Simulation summary

1. trigonal GeSSe (space group No. 156): PBE+D3(BJ) bulk modulus 39 GPa
2. cooperite (PtS), -0.75% biaxial strain in the (001) plane: GFN1-xTB (tight binding) (remark: doubtful: it relaxed to a cell whose proportions differ from the given one's by over 8%) calculated E_gap 0.0 eV [measured: unstrained PtS (tetragonal, B17, P42/mmc): optical gap = 0.8 eV (polycrystal)]
3. ZrSiO4 (space group P21/m): DFT-PBEsol average volume per atom 11 Å3/atom [measured: ZrSiO4 (I41/amd): volume = 10.94 Å³/atom (diffraction)]
4. cubic MoSTe (space group No. 216): DFT (r2SCAN) near-Fermi-level density of states (DOS, window half-width ≈ 0.4 eV) 0.666 states/eV per atom
5. CoNiGeSi (space group Pmm2): DFT-PBE (remark: doubtful: it relaxed to a cell whose proportions differ from the given one's by over 8%) average volume per atom 12 Å3/atom
6. trigonal TiVS2Se2 (space group No. 156): DFT (LDA) near-Fermi-level density of states (DOS, window half-width ≈ 0.4 eV) 0.581 states/eV per atom, near-EF spin polarization -5.87 %, highest spin moment of any atom 0.624 μB
7. orthorhombic Hg3SSeTe (space group No. 44): DFT (r2SCAN) average volume per atom 30 Å3/atom
8. In2TeS (space group Fmmm), +3% biaxial strain in the (010) plane: DFT (r2SCAN) average volume per atom 31 Å3/atom